Simulation summary

- orthorhombic AlBNP (Pmm2): PET-MAD-S 1.6 (machine-learned potential) (remark: doubtful: it relaxed to a cell whose proportions differ from the given one's by over 8%; without LO-TO splitting) highest zone-center phonon 817 cm⁻¹
- monoclinic SrLaYF₈ (C2): HSE06+BSE (remark: doubtful) binding energy of the lowest direct exciton 2.336 eV, energy of the lowest bright exciton 7.017 eV, refractive index at 589 nm with excitons 1.626
- Sc2Co2Al (Immm): MACE-MPA-0 (machine-learned potential) shear modulus (Hill average) 42.57 GPa, Young's modulus (Hill average) 112.5 GPa, Poisson's ratio (Hill average) 0.322, longitudinal speed of sound in a polycrystal 5.750 km/s, transverse speed of sound in a polycrystal 2.947 km/s, elastic Debye temperature 390.8 K
- monoclinic Fr₂Na₃I₂Br₃ (C2/m): DFT-PBEsol elastic Debye temperature 120.6 K
- rhombohedral LiMgSeI (R3m): DFT-PBEsol formation energy -1.25 eV per atom
- rhombohedral InAl₃As₂Sb₂ (R3m): DFT-PBEsol formation energy -0.19 eV per atom
- cubic RbKSe (F4̄3m): DD-r2SCANH calculated band gap 3.90 eV
- gamma-SeO₂: r2SCAN+D3(BJ) volume 14.1 Å³ per atom; vs experimental value: SeO2 (P42/mbc): volume 14.58 Å³/atom (139 K, diffraction)
- TiO2 (Fd-3m): CHGNet 0.3.0 (machine-learned potential) lowest optical phonon at the zone centre (negative if imaginary) -85.30 cm⁻¹
- cubic Co₂FeSi (Fm3̄m): HSEsol lowest optical phonon at the zone centre (negative if imaginary) 264.9 cm⁻¹
- orthorhombic BaAg₃Sn (Fmm2): r2SCAN+SOC density of states within about 0.4 eV of the Fermi level 0.402 states/eV per atom
- In3Al3P5Bi (Cm): DFT-r2SCAN calculated band gap 0.74 eV